Calculated properties

According to DFT-PBEsol, ordered Sc₀.₂₅Al₀.₇₅N in P3m1, #156 (at 4 GPa) has a cell volume per atom of 11 Å³/atom.

According to DFT-PBE, HfMoO₅ in Pm, #6 (-3% uniaxial strain along [100]) has a cell volume per atom of 14 Å³/atom.

Measurements on unstrained FeNi (P4/mmm) find a volume of 11.49 Å³/atom (diffraction). According to EAM (force field), tetrataenite (FeNi) (-1% uniaxial strain along [110]) has a cell volume per atom of 10 Å³/atom.

At the MACE-MPA-0 (machine-learned potential) level, Mg₂Co₃Ni₃C₂ in P-4m2, #115 shows a cell volume per atom of 11 Å³/atom.

According to DFT-PBE, PdPtSn8 in C222 has a cell volume per atom of 25 Å³/atom.

According to PET-OMat-S+D3(BJ) (machine-learned potential), GeSiO4 in P21 (+1.5% biaxial strain in the (001) plane) has a cell volume per atom of 15 Å³/atom.

According to DFT (LDA), Ga₃AlN₂AsP in Cm, #8 (-0.75% biaxial strain in the (010) plane) has a cell volume per atom of 15 Å³/atom.

Experimentally, TiN (Fm-3m) has a volume of 9.49 Å³/atom (diffraction). According to DFT-PBE, rocksalt TiN in Fm-3m, #225 has a cell volume per atom of 10 Å³/atom.

According to rev-vdW-DF2, AlBN₂ in Pm, #6 has a cell volume per atom of 10 Å³/atom.

At the MACE-MPA-0 (machine-learned potential) level, Fe₂IrPd in P4/mmm, #123 (remark: not the ground state) shows a cell volume per atom of 14 Å³/atom.

At the DFT-PBEsol level, ordered Ba₀.₅Sr₀.₅ZrO₃ in Amm2, #38 (+1.2% biaxial strain in the (001) plane) shows a cell volume per atom of 15 Å³/atom.

At the SevenNet-0 (machine-learned potential) level, ordered Sb₂Te₀.₅Se₀.₅ in P-3m1, #164 shows a cell volume per atom of 31 Å³/atom.

According to WC, ordered Ga₁.₅Al₀.₅NP in Cm, #8 has a cell volume per atom of 16 Å³/atom.

Experiment gives Th2Cu (I4/mcm) a volume of 26.00 Å³/atom (diffraction). According to SevenNet-0 (machine-learned potential), Th2Cu in I4/mcm has a cell volume per atom of 26 Å³/atom.

According to DFT-PBEsol, Sr₃Zr₂O₇ in I4/mmm, #139 has a cell volume per atom of 15 Å³/atom.

According to rev-vdW-DF2, ordered Ta₁.₅Nb₁.₅Br₈ in Cm, #8 has a cell volume per atom of 26 Å³/atom.

According to DFT-r2SCAN, ordered Ba₀.₅Ca₀.₅HfO₃ in P4/mmm, #123 (at 10 GPa) has a cell volume per atom of 13 Å³/atom.

According to MACE-MPA-0 (machine-learned potential), Ti₃MoAl₈ in Imm2, #44 (-3% biaxial strain in the (001) plane) has a cell volume per atom of 15 Å³/atom.

As measured, unstrained Se (P21/c) has a volume of 30.13 Å³/atom (diffraction). At the DFT-PBEsol level, Se in Pm-3m, #221 (+3.6% biaxial strain in the (001) plane) shows a cell volume per atom of 23 Å³/atom.

At the DFT-PBEsol level, Y₄As₂Se₃ in P-6m2, #187 shows a cell volume per atom of 27 Å³/atom.

According to PBE+D3, Bi₄AsTe₄I in C2/m, #12 (+1% biaxial strain in the (100) plane) has a cell volume per atom of 34 Å³/atom.

According to SevenNet-l3i5 (machine-learned potential), NiCu in P6₃/mmc, #194 has a cell volume per atom of 11 Å³/atom.

According to DFT (LDA), CaNi2Ge2 in I4/mmm has a cell volume per atom of 16 Å³/atom.

According to SevenNet-l3i5 (machine-learned potential), WMo₂N₃ in P-6m2, #187 (-3% uniaxial strain along [0001]) has a cell volume per atom of 10 Å³/atom.

According to MACE-MPA-0+D3(BJ) (machine-learned potential), MgGe3O7 in C2 has a cell volume per atom of 11 Å³/atom.

When Te2Ta2O9 (P21/c) is measured, the volume is 14.55 Å³/atom (diffraction). According to DFT-PBEsol, Te2Ta2O9 in Fdd2 has a cell volume per atom of 14 Å³/atom.

According to PET-MAD-S 1.6 (machine-learned potential), TiVGe₄ in F222, #22 (-0.8% uniaxial strain along [100]) has a cell volume per atom of 15 Å³/atom.

According to DFT-PBEsol, ordered RbMg₀.₅Zn₀.₅F₃ in P4/mmm, #123 (-0.75% biaxial strain in the (001) plane) has a cell volume per atom of 13 Å³/atom.

At the vdW-DF level, LaRh₂As₂ in P4/nmm, #129 (-1.5% biaxial strain in the (001) plane) shows a cell volume per atom of 20 Å³/atom.

According to PET-OMat-S (machine-learned potential), ordered Ge₁.₅SnSi₀.₅N₄ in Pm, #6 (+1% uniaxial strain along [100]) has a cell volume per atom of 14 Å³/atom.

According to DFT-PBEsol, rocksalt SrTe has a cell volume per atom of 36 Å³/atom.

At the DFT-PBEsol level, TiTaSiGe in Pmm2, #25 (+2% uniaxial strain along [010]) shows a cell volume per atom of 16 Å³/atom.